Simulation summary

Task: estimate the r2SCAN result for a film, in (10-11) orientation, of VB₂ (approx. thickness 8 Å, Ta instead of the outermost V).
Answer: computed band-gap energy 0.00 eV

Q: What does HISS give for Zn₃Ni₄Ge in I4/mmm, No. 139?
A: The computed band-gap energy is 0.00 eV.

Task: estimate the HISS result for AgCl(11-20) in R3m, No. 160 (thickness t = 6.3 Å).
Answer: computed band-gap energy 3.83 eV
In experiments on bulk AgCl (Fm-3m), the band gap is 3.0 eV.

Q: What does HSE06 give for ScYN₂(001) in I4₁/amd, No. 141 (thickness t = 9.3 Å)?
A: The computed band-gap energy is 1.15 eV.

Q: What does HSE06 give for the (100) surface of BaSn2Ge2 in I4/mmm (9.8 Å film)?
A: The computed band-gap energy is 0.00 eV.

Q: What does r2SCAN+rVV10 give for ordered Hg₀.₅Zn₀.₅Te(100) in Pmn2₁, No. 31 (thickness t = 8.9 Å)?
A: The computed band-gap energy is 1.44 eV.

Task: estimate the sX-LDA result for the (100) surface of CsBr2 in I4/mmm (12.2 Å film).
Answer: computed band-gap energy 2.22 eV

Q: What does r2SCAN give for Hg₃STe₂(010) in Cmc2₁, No. 36 (thickness t = 11.5 Å)?
A: The computed band-gap energy is 0.70 eV.

Task: estimate the r2SCAN result for Al₅PdCo₄(101) in P4/mmm, No. 123 (thickness t = 11.0 Å).
Answer: computed band-gap energy 0.00 eV

Task: estimate the MS-B86bl result for the (001) surface of Mg2NF in I41/amd (7.5 Å film).
Answer: computed band-gap energy 1.97 eV

Task: estimate the HSE06 result for the (100) surface of Au3AgSn2 in Cmcm (12.0 Å film).
Answer: computed band-gap energy 0.00 eV

Q: What does HSE06 give for Ga₆PSb₂As₃ in P1, No. 1?
A: The computed band-gap energy is 0.97 eV.

Q: What does optB88-vdW give for In₅YLa₄(110) in P4/mmm, No. 123 (thickness t = 8.1 Å)?
A: The computed band-gap energy is 0.00 eV.

Q: What does r2SCAN give for Pd₄TiZr₂Sb₄ in I-42m, No. 121?
A: The computed band-gap energy is 0.66 eV.

Q: What does PBEsol give for InSnBr3 in R-3?
A: The computed band-gap energy is 1.79 eV.

Q: What does HSE06 give for ZnTi₅Sb₂(101) in I4/mcm, No. 140 (thickness t = 11.4 Å)?
A: The computed band-gap energy is 0.00 eV.